Computed values

SrCaZnN2 (Cmcm) by DFT-PBEsol (remark: doubtful) => harmonic average of the effective mass of holes over crystal directions 0.788 m₀
ScYAlN3 (P3m1) by DFT-PBEsol => bulk elastic modulus 203 GPa
Ba₂AlGaSi₂H₂ (Cm, #8) by PET-OMAD-S (machine-learned potential) => volume per atom 20.2 Å³/atom
2H-SnS2 (P-3m1), -1% biaxial strain in the (0001) plane by PBEsol on HSE06 bands + spin-orbit coupling => electron mobility averaged over all directions at room temperature 73.87 cm2/V·s, mean mobility of electrons parallel to the strained plane at room temperature 80.34 cm2/V·s, electron mobility μe normal to the strain plane at room temperature 60.92 cm2/V·s, directionally averaged hole mobility at room temperature 12.22 cm2/V·s, mean in-plane hole mobility at room temperature (plane of strain) 6.923 cm2/V·s, hole mobility μ⊥ at room temperature (perpendicular to the strain plane) 22.82 cm2/V·s [observed: unstrained SnS2 (P-3m1): electron mobility 50 cm²/(V s) (single crystal)]
NaP3 (R-3m) by DFT-r2SCAN => calculated band gap 0.93 eV
LaN2 (Fm-3m) by DFT-PBEsol => E_form 0.39 eV per atom
ordered Sn₀.₂₅Si₀.₇₅C (P4̄3m, #215) by DFT-PBEsol => E_form 0.07 eV per atom
ordered MoSb₀.₅P₀.₅ (P6̄m2, #187) by DFT-PBE => E_form -0.18 eV per atom
c-boron arsenide, +3% uniaxial strain along [111] by SCAN => volume per atom 14.0 Å³/atom [observed: unstrained BAs (F-43m): volume 13.63 Å³/atom (diffraction)]
ZrTaCN (P3m1, #156) by DFT-PBEsol => E_form -1.18 eV per atom
InGa₂AlP₄ (I4̄2m, #121) by PET-OMAD-S (machine-learned potential) => bulk elastic modulus 76 GPa
β-brass (CuZn) (Pm3̄m, #221), +2% biaxial strain in the (111) plane, other dimensions held by DFT-PBE => ρλ perpendicular to the c-axis 7.458 10⁻¹⁶ Ω m², c-axis resistivity–mean free path product 7.448 10⁻¹⁶ Ω m², strain energy 8.165 meV per atom, average in-plane normal stress (+ tensile, − compressive) 4.887 GPa
HfTi₂C₂N (P3̄m1, #164) by DFT-PBEsol (remark: without LO-TO splitting) => highest Γ-point phonon frequency 672 cm^-1
CsCl-type CaPd by optB88-vdW => volume per atom 21.7 Å³/atom
wurtzite zinc sulfide (P6₃mc, #186), +2.4% uniaxial strain along [0001] by Stillinger-Weber (force field) => volume per atom 19.9 Å³/atom [observed: unstrained ZnS (P63mc): volume 19.81 Å³/atom (diffraction)]
cubic strontium fluoride, +1.5% biaxial strain in the (110) plane by vdW-DF-cx => strain energy 2.928 meV per atom, average in-plane normal stress (+ tensile, − compressive) 1.940 GPa